DFT results

cubic TaMnRuGa (F-43m) by r2SCAN → interband imaginary permittivity ε″ at 3 eV 17, interband imaginary permittivity ε″ at 5 eV 13
monoclinic In2S3 (Cm) by r²SCAN+rVV10 → dE_g/dP -202 meV/GPa, calculated band gap volume deformation potential 5.93 eV, calculated slope of the minimum direct gap vs. ln(V/V0) 3.12 eV, bulk modulus 29.3 GPa [measured: In2S3 (I41/amd): bulk modulus = 57 GPa (powder, 300 K, synchrotron X-ray diffraction in a diamond anvil cell); In2S3 (spinel, Fd-3m): pressure slope of the gap = 76 meV/GPa (298 K, indirect gap, optical absorption)]
orthorhombic ordered NiTe0.5Se0.5 (Amm2) by r2SCAN → interband imaginary permittivity ε″ at 3 eV 7.0, interband imaginary permittivity ε″ at 5 eV 7.7
rhombohedral AcPuSe2 (R-3m) by r²SCAN+rVV10 → nearest-neighbour Pu–Se distance 2.98 angstrom, nearest-neighbour Ac–Se distance 3.13 angstrom
rhombohedral Rb2MnU3O11 (R-3c) by r²SCAN+U → energy above hull (E_hull) 0.0 meV per atom, density 7.24 g cm⁻³
tetragonal LaCu2GaAl (P4/nmm) by r2SCAN → perceptual lightness L* 78, CIELAB a* 5, CIELAB b* (+ yellow, − blue) 2, chroma (C*ab) 5
monoclinic La6Si2Te3Se (C2/m) by r²SCAN+rVV10 → n(Te 5s) per atom summed over filled states 1.6, occupied Te 5s band centre relative to EF -11.78 eV, n(Te 5p) per atom summed over filled states 4.4, occupied Te 5p band centre relative to EF -3.50 eV, n(Se 4p) per atom summed over filled states 4.5, occupied Se 4p band centre relative to EF -4.19 eV
Heusler Au2MnIn by r2SCAN → R(450 nm) 59 %, R(550 nm) 61 %, R(633 nm) 66 %, R(650 nm) 67 %
Rb3AgNi2F9 (C2/m) by r²SCAN+U shifted to the HSE06 gap → refractive index (589 nm, 42° from c) 1.76, refractive index n at 44° from [100] (λ = 589 nm) 2.14, b-axis refractive index at 589 nm 2.22
orthorhombic K2Se2S (Cmc2_1) by r²SCAN+rVV10 shifted to the HSE06 gap → refractive index n along [100] at λ = 589 nm 3.01, b-axis refractive index at 589 nm 2.02, nc(589 nm) 2.52
monoclinic Ag2Co2NpS6 (C2/m) by r²SCAN shifted to the HSE06 gap → calculated absorption onset relative to the band gap 0.54 eV, direct absorption onset at α = 10 μm⁻¹ 1.77 eV, coefficient of direct absorption for 589 nm light 20 per μm, limiting efficiency of a 0.5-micrometre-thick solar cell based on the direct absorption spectrum 18.1 %
triclinic C2H6BiN9OS (P-1) by r²SCAN+rVV10 → elastic stiffness constant C45 -1.4 GPa, elastic stiffness constant C46 -0.6 GPa, elastic stiffness constant C56 0.5 GPa
triclinic BaMnSn2F8 (P-1) by r²SCAN+U+rVV10 → DOS effective mass m*_DOS (holes) 13 m₀, valence band effective density of states Nv at 300 K 1.1e+21 per cm³, energy separation to the next valence band of the same spin 0.18 eV
cubic Ag4InBi (F-43m) by r2SCAN → formation energy from the elements 0.06 eV atom⁻¹
BaCu(PO4)F (P212121) by r2SCAN → ratio of bulk modulus to shear modulus 2.21, longitudinal sound velocity 5.21 km/s, shear sound velocity 2.77 km/s, Debye velocity 3.09 km/s, Debye characteristic temperature 391 K, κ_min 1.1 W/m-K
monoclinic Cs3PuO4(OH)2·3H2O (C2/c) by r²SCAN+U → energy above hull (E_hull) 0.0 meV per atom, density 4.58 g cm⁻³
monoclinic AcZnSbO5 (C2/c) by HSE06 → calculated band gap 4.02 eV
hexagonal Lu3PtAl3Si2 (P-62m) by r2SCAN → interband imaginary permittivity ε″ at 3 eV 20, interband imaginary permittivity ε″ at 5 eV 9.6
trigonal Cs3AcV2O8 (P-3m1) by HSE06 → calculated band gap 5.14 eV
cubic Sr3Ir4Al4 (I-43m) by r2SCAN → n(Ir 5d) per atom summed over filled states 8.3, occupied Ir 5d band centre relative to EF -2.55 eV, n(Al 3p) per atom summed over filled states 2.3, occupied Al 3p band centre relative to EF -2.55 eV
tetragonal YCuZnGa2 (I-4m2) by r2SCAN (remark: metallic, and in good metals electrons carry most of the heat) → ratio of bulk modulus to shear modulus 1.97, longitudinal sound velocity 4.84 km/s, shear sound velocity 2.66 km/s, Debye velocity 2.97 km/s, Debye characteristic temperature 341 K, κ_min 0.84 W/m-K
tetragonal Hf2TaPt9 (P4/mmm) by r2SCAN → n(Hf 5d) per atom summed over filled states 2.9, occupied Hf 5d band centre relative to EF -4.89 eV, n(Ta 5d) per atom summed over filled states 3.8, occupied Ta 5d band centre relative to EF -4.60 eV, n(Pt 5d) per atom summed over filled states 8.9, occupied Pt 5d band centre relative to EF -4.68 eV
orthorhombic TaNb14Rh (Cmmm) by r2SCAN → width of the hyperbolic region 0.00 eV, absorptive part ε2 of the interband dielectric function averaged from 800 to 2500 nm 44
Ti2TaW2Mo4 (C2/m) by r2SCAN → perceptual lightness L* 80, CIELAB a* 1, CIELAB b* (+ yellow, − blue) 1, chroma (C*ab) 2
rhombohedral Sc4Zn2InGa (R-3m) by r2SCAN → nearest-neighbour Sc–Ga distance 2.82 angstrom, nearest-neighbour Sc–Zn distance 2.88 angstrom, nearest-neighbour Sc–In distance 2.97 angstrom
monoclinic La4GePS2 (P2/m) by r²SCAN+rVV10 → K0 75 GPa
NH4Al(CO3)(OH)2 (Pnma) by r²SCAN+rVV10 → elastic stiffness constant C11 177 GPa, elastic stiffness constant C12 20.2 GPa, elastic stiffness constant C13 34.1 GPa, elastic stiffness constant C22 47.7 GPa, elastic stiffness constant C23 43.6 GPa, elastic stiffness constant C33 97.2 GPa
monoclinic AuCrO4 (P2_1/m) by r²SCAN+U → formation energy from the elements -1.05 eV atom⁻¹
trigonal MnFeSi (P3m1) by r2SCAN → average QTAIM atomic volume of Mn 9.9 Å3, average QTAIM atomic volume of Fe 11.0 Å3, average QTAIM atomic volume of Si 11.1 Å3
monoclinic GeVMoO6 (Pc) by HSE06 → calculated min. direct gap 1.47 eV
monoclinic Sr2Ca2Au (C2/m) by r2SCAN (remark: elastically unstable) → density 3.63 g cm⁻³
Lu2Mn2O7 (Fd-3m) by r²SCAN+U → cell volume per atom 10.7 Å^3/atom